Computed values

Formula	Symmetry	Case	Theory	Remark	Result	experiment
alpha-quartz SiO2	P3221	-	rigid-ion Morse (force field)	without LO-TO splitting	ω_max(Γ) 1052 cm-1	highest zone-centre phonon = 1157 cm⁻¹ (1.5 K, infrared reflectivity fit)
hexagonal WTaSe₄	#187	-	r²SCAN	doubtful: it includes the strain energy of another functional's geometry	heat of formation -0.76 eV/atom	-
L10 FePt	#123	-1% biaxial strain in the (001) plane	LDA	-	cell volume per atom 12.9 Å³/atom	unstrained FePt (P4/mmm): volume = 13.80 Å³/atom (diffraction)
tetragonal Nb₄CN₂	#139	-	SevenNet-0 (machine-learned potential)	-	heat of formation -0.79 eV/atom	-
rhombohedral MnBi₂Se₂Te₂	#160	-	rev-vdW-DF2	-	magnetic moment 0.71 μB/atom	-
In2GaAlO6	P-6m2	at 3 GPa	GGA-PBE	-	ΔV/V -1.629 %	-
GaP	-	-	GGA-PBEsol	-	ρ 4.155 g/cm^3; average nearest-neighbour interatomic distance 2.355 Å; a 5.440 Å; mean distance d_avg of the 4 nearest atoms from the P site 2.355 Å	density = 4.13 g/cm³ (theoretical density), a = 5.45 Å (300 K)
monoclinic GeSi₅	#12	-1.5% uniaxial strain along [010]	LDA	-	a 14.33 Å; b lattice parameter 3.775 Å; lattice parameter c 9.195 Å; ρ 2.959 g/cm^3; average nearest-neighbour interatomic distance 2.333 Å; distance from germanium to the closest atom in its first coordination shell 2.356 Å	-
Co2AgCu	P-6m2	on the lattice of Co2AgAl	WC	-	DOS within ~0.2 eV of EF 1.117 states/eV per atom; mean carrier speed at the Fermi energy 2.804 10⁵ m/s; degree of spin polarisation around EF -71.38 %; highest spin magnetic moment among all atomic sites 1.748 Bohr magnetons	-
orthorhombic Sc₂O₃	#33	-	GGA-PBE	doubtful: it includes the strain energy of another functional's geometry	heat of formation -3.57 eV/atom	Sc2O3 (cubic, Ia-3): formation enthalpy = -1909 kJ/mol, or -3.957 eV/atom
orthorhombic HfCrGa₄	#47	-	PET-OMat-S (machine-learned potential)	-	cell volume per atom 16.7 Å³/atom	-
AlSb	-	+3% biaxial strain in the (001) plane, other dimensions held	GGA-PBE	-	effective mass of electrons 0.05 m0	unstrained AlSb (F-43m): electron mass = 0.3 m_e (approximate)
MnFeCo6	P4/mmm	-1.6% uniaxial strain along [110]	MEAM (force field)	-	energy relative to the unstrained structure 2.123 meV per atom; uniaxial stress (tension positive) -3.872 GPa	-
Fe2CoNiB4	Pm	-2% biaxial strain in the (001) plane	GGA-PBE	-	a 3.893 Å; b lattice parameter 2.925 Å; lattice parameter c 5.458 Å; ρ 7.283 g/cm^3; average nearest-neighbour interatomic distance 1.939 Å; distance from iron to the closest atom in its first coordination shell 2.101 Å	-
B2 ZnTi	-	-	GGA-PBEsol	-	modulus of rigidity (Hill average) 51.57 GPa; E_VRH 136.2 GPa; C11 147.6 GPa; C12 116.2 GPa; C44 107.8 GPa; Poisson's ratio (Hill) 0.321	-
ZnS	P63/mmc	-	CHGNet 0.3.0 (machine-learned potential)	-	lowest optical-branch frequency at the BZ center (negative for an imaginary mode) -101.3 cm-1	-
rutile TiO₂	-	+2.4% biaxial strain in the (110) plane	GFN1-xTB (tight binding)	-	computed band gap 1.44 eV	unstrained TiO2 (rutile, P42/mnm): band gap = 3.05 eV (approximate)
orthorhombic Co₆OF₁₁	#38	-	PBE+U	-	cell volume per atom 11.8 Å³/atom	-
trigonal Sn₃STe₂	#156	P3m1 order with 33% unlike pairs	GGA-PBE	doubtful: the gap is so narrow that the bands may be crossed or inverted	computed band gap 0.02 eV	-
tetragonal ordered SrCl₀.₄Br₁.₆	#85	-	r2SCAN+rVV10	-	heat of formation -2.71 eV/atom	-
HfSn2N4	Pm	-	GGA-PBEsol	doubtful	harmonic average of the effective mass of holes over crystal directions 1.473 m0	-
Y2CaSe4	Fd-3m	-	GGA-PBE	-	harmonic average of the effective mass of holes over crystal directions 0.684 m0	-
trigonal CuAl₅	#164	-3% uniaxial strain along [0001]	EAM (force field)	-	energy relative to the unstrained structure 3.609 meV per atom; uniaxial stress (tension positive) -2.413 GPa	-
monoclinic TaNbO₅	#6	+0.75% biaxial strain in the (001) plane	GGA-PBEsol	-	energy relative to the unstrained structure 2.025 meV per atom; half-trace of the in-plane stress tensor (compression negative) 3.477 GPa	-
orthorhombic LaNbO₄	#65	-	GGA-PBE	-	cell volume per atom 15.0 Å³/atom	LaNbO4 (C2/c): volume = 13.95 Å³/atom (diffraction)
FePt3Ni2	Pmmm	-	EAM (force field)	-	lowest optical-branch frequency at the BZ center (negative for an imaginary mode) 31.90 cm-1	-
BN	-	ultrathin sheet, +2% biaxial strain in its plane	rev-vdW-DF2	-	IP 6.05 eV	-
cubic Mg₃CuO₄	#221	-	GGA-PBE	-	lowest optical-branch frequency at the BZ center (negative for an imaginary mode) 204.6 cm-1	-
rhombohedral BiFeO₃	-	+1.5% biaxial strain in the (0001) plane, other dimensions held	GGA-PBE	-	highest spin magnetic moment among all atomic sites 3.722 Bohr magnetons; energy relative to the unstrained structure 4.750 meV per atom; half-trace of the in-plane stress tensor (compression negative) 4.209 GPa	unstrained BiFeO3 (R3c): ordered moment = 3.75 μB (for Fe)
monoclinic ordered YTa₀.₅Nb₀.₅O₄	#3	+3% uniaxial strain along [010]	HSE06@PBE	-	computed band gap 5.64 eV	-
tetragonal ordered Ge₀.₁₂₅Si₀.₈₇₅	#121	-	GGA-PBE	-	cell volume per atom 20.8 Å³/atom	-
rhombohedral GeSb₇	#160	-	MACE-MPA-0 (machine-learned potential)	-	heat of formation 0.05 eV/atom	-